{"compound": "tetragonal CuSb3Ti2", "space_group": "P-4m2, no. 115", "method": "r2SCAN", "volume [Å³ per atom]": 20, "observed": "volume = 22.18 Å³/atom (diffraction)"}
{"compound": "cubic Co4N (tetracobalt nitride)", "space_group": "Pm-3m, no. 221", "system": "+2.4% equibiaxial strain in (001)", "method": "r2SCAN", "volume [Å³ per atom]": 11}
{"compound": "rhombohedral CoGe4Pd", "space_group": "R-3m, no. 166", "system": "-3% equibiaxial strain in (0001)", "method": "PET-OMat-S (machine-learned potential)", "volume [Å³ per atom]": 16}
{"compound": "trigonal HfMoP4Ta2", "space_group": "P3m1, no. 156", "method": "LDA", "volume [Å³ per atom]": 15}
{"compound": "orthorhombic CaHf2Ir2", "space_group": "Fmmm, no. 69", "method": "HSE12s", "volume [Å³ per atom]": 22}
{"compound": "cubic HfPtZn2", "space_group": "F-43m, no. 216", "method": "TM", "volume [Å³ per atom]": 16}
{"compound": "monoclinic ZnWO4 (zinc tungsten oxide)", "space_group": "P2/c, no. 13", "system": "+2% uniaxial deformation along [010]", "method": "r²SCAN+SOC", "volume [Å³ per atom]": 11, "observed": "unstrained ZnWO4 (P2/c): volume = 11.07 Å³/atom (293 K, diffraction)"}
{"compound": "rhombohedral KLaO2", "space_group": "R-3m, no. 166", "method": "PBEsol", "volume [Å³ per atom]": 18, "observed": "volume = 18.49 Å³/atom (diffraction)"}
{"compound": "tetragonal Ag2CoCu", "space_group": "P4/mmm, no. 123", "method": "optPBE-vdW", "volume [Å³ per atom]": 15}
{"compound": "orthorhombic AsBa2PZr2", "space_group": "Imma, no. 74", "method": "r2SCAN", "volume [Å³ per atom]": 33}
{"compound": "orthorhombic Cu2GeSe3 (copper germanium selenide)", "space_group": "Cmc21, no. 36", "method": "LDA", "volume [Å³ per atom]": 21, "observed": "Cu2GeSe3 (Cc): volume = 21.48 Å³/atom (293 K, diffraction)"}
{"compound": "Ge3Si", "space_group": "P-4m2", "system": "at 4 GPa", "method": "PET-MAD-S 1.6+D3(BJ) (machine-learned potential)", "volume [Å³ per atom]": 21}
{"compound": "B1 hafnium monocarbide", "method": "MS2", "volume [Å³ per atom]": 12}
{"compound": "tetragonal NiTi3", "space_group": "P4/mmm, no. 123", "method": "HSE06", "volume [Å³ per atom]": 15}
{"compound": "tetragonal Ag4Al5Cu", "space_group": "P4/mmm, no. 123", "method": "r2SCAN", "volume [Å³ per atom]": 16}
{"compound": "monoclinic La2Hf2O7 (lanthanum hafnium oxide)", "space_group": "C2/m, no. 12", "method": "r²SCAN+D3(BJ)-ATM", "volume [Å³ per atom]": 18}
{"compound": "Hf2PdCu", "space_group": "P4/mmm", "method": "rMS-RPBEl", "volume [Å³ per atom]": 17}
{"compound": "trigonal S2SeTeZr2", "space_group": "P3m1, no. 156", "system": "+1.5% equibiaxial strain in (0001)", "method": "rVV10", "volume [Å³ per atom]": 26}
{"compound": "Ba2TiSnSe6", "space_group": "Fm-3m", "method": "PBEsol", "volume [Å³ per atom]": 27}
{"compound": "NaLiCa2AsP", "space_group": "Pmm2", "system": "1 + 1 superlattice", "method": "PBEsol", "volume [Å³ per atom]": 25}
{"compound": "AgHg2BSe4", "space_group": "I-4", "system": "-0.8% biaxial strain in the (001) plane", "method": "optPBE-vdW", "volume [Å³ per atom]": 25}
{"compound": "monoclinic Co2FeIr6Zr3", "space_group": "C2/m, no. 12", "method": "r2SCAN", "remark": "not the ground state; doubtful: it relaxed to a cell whose proportions differ from the given one's by over 8%", "volume [Å³ per atom]": 15}
{"compound": "Cu5Al", "space_group": "P-62m", "method": "r²SCAN+SOC", "volume [Å³ per atom]": 12}
{"compound": "Hg6S4SeTe", "space_group": "P3m1", "method": "PBEsol", "volume [Å³ per atom]": 27}